CeRuSn (C2/m): theory against experiment

Net moment. Calculations give 0 μB/atom with r2SCAN+rVV10 and 0 μB/atom with r²SCAN. Experiment gives 0.2367 μB (saturation moment per atom, monoclinic CeCoAl-type 3c superstructure, single crystal, along c, 1.8 K, vibrating sample magnetometry).